Computed values

InS (indium sulfide) in P-6m2 by GW (G0W0@PBEsol) → calculated minimum direct energy gap 1.340 eV; vs experiment: InS (orthorhombic, Pnnm): smallest direct gap = 2.58 eV (single crystal, 10 K, optical absorption)
LaLuAl2O6 in R32, +2.4% biaxial strain in the (0001) plane, other dimensions held by HSE06@PBE (remark: doubtful: the result may have an error that comes from the set-up or the analysis) → calculated minimum direct energy gap 6.793 eV
Sr2BiNbO6 (strontium bismuth niobium oxide) in Pmm2 by optB86b-vdW → calculated minimum direct energy gap 2.191 eV
HfZr2SiO8 in Amm2 by r²SCAN → calculated minimum direct energy gap 4.203 eV
PbCdS2 in Cm, on the lattice of PbCdSe2 by LDA → calculated minimum direct energy gap 1.476 eV
ordered W0.5Mo0.5Se2 in P-6m2, -1.2% isotropic strain within the (0001) plane by HSE06@PBE → calculated minimum direct energy gap 2.069 eV; vs experiment: unstrained W0.5Mo0.5Se2 (alloy, P63/mmc): smallest direct gap = 1.6 eV (80 K, reflectance)
Mg4STe3 in P-4m2, +1.5% biaxial strain in the (001) plane, other dimensions held by GGA-PBE → calculated minimum direct energy gap 2.022 eV
NaAgSe in P4/nmm by PBEsol0 → calculated minimum direct energy gap 1.841 eV
wurtzite GaSb by PBE0 → calculated minimum direct energy gap 0.993 eV; vs experiment: GaSb (P63mc): band gap = 0.84 eV (nanostructure, monochromated valence EELS onset)
ordered Hg0.5Zn0.5Se in P6_3mc, fixed HgZnS2 cell by r²SCAN → calculated minimum direct energy gap 0.581 eV
cubic In2Ge2O7, +2.4% strain along the [111] axis, no transverse cell relaxation by GGA-PBE → calculated minimum direct energy gap 0.982 eV; vs experiment: unstrained In2Ge2O7 (C2/m): band gap = 4.43 eV
BiSbSeTe2 in Cm, -2.4% strain along the [100] axis, no transverse cell relaxation by r2SCAN+D3(BJ) → calculated minimum direct energy gap 0.303 eV
InAl2As3 in P3m1 by optB88-vdW → calculated minimum direct energy gap 0.598 eV
Sc2In2AlBN6 in Cm by r²SCAN → calculated minimum direct energy gap 1.786 eV
ordered Sn0.5Ge2.5N4 in R-3m, -2.4% isotropic strain within the (11-20) plane by HSE06@PBE → calculated minimum direct energy gap 2.740 eV
ordered Cd0.5Zn0.5F2 in Cmmm, -3% strain along the [100] axis, no transverse cell relaxation by HSE06@PBE → calculated minimum direct energy gap 5.370 eV
ordered Hf0.5Zr0.5GeO4 in C222 by HSE → calculated minimum direct energy gap 4.784 eV
Mg2ZnCl6 (magnesium zinc chloride) in C2/m, +2% biaxial strain in (100), no Poisson relaxation by HSE06@PBE → calculated minimum direct energy gap 6.105 eV
ordered Mg0.5Zn0.5O in Pmn2_1, +0.5% isotropic strain within the (001) plane by HSE06@PBE → calculated minimum direct energy gap 3.512 eV; vs experiment: Mg0.5Zn0.5O (alloy, P63mc): band gap = 4.5 eV (film)
GeZn2O3 in P3m1 by GGA-PBEsol → calculated minimum direct energy gap 0.792 eV
zinc-blende CdSe, +1.5% isotropic strain within the (111) plane by GW (G0W0@PBE) → calculated minimum direct energy gap 1.130 eV; vs experiment: unstrained CdSe (zinc blende, F-43m): band gap = 1.71 eV
SnO2 (tin oxide) in P4_2/nmc by HSE → calculated minimum direct energy gap 2.807 eV; vs experiment: SnO2 (tetragonal, P42/mnm): band gap = 3.6 eV
GeSc2Se2Te2 in Imm2 by PBEsol0 (remark: doubtful: the step to a band edge, which was taken from another method's bands, may not hold here) → calculated minimum direct energy gap 1.680 eV
beta-AlGaO3 by PBE+D3(BJ) → calculated minimum direct energy gap 3.631 eV; vs experiment: AlGaO3 (alloy, R-3c): band gap = 6.45 eV (film, XPS energy-loss onset)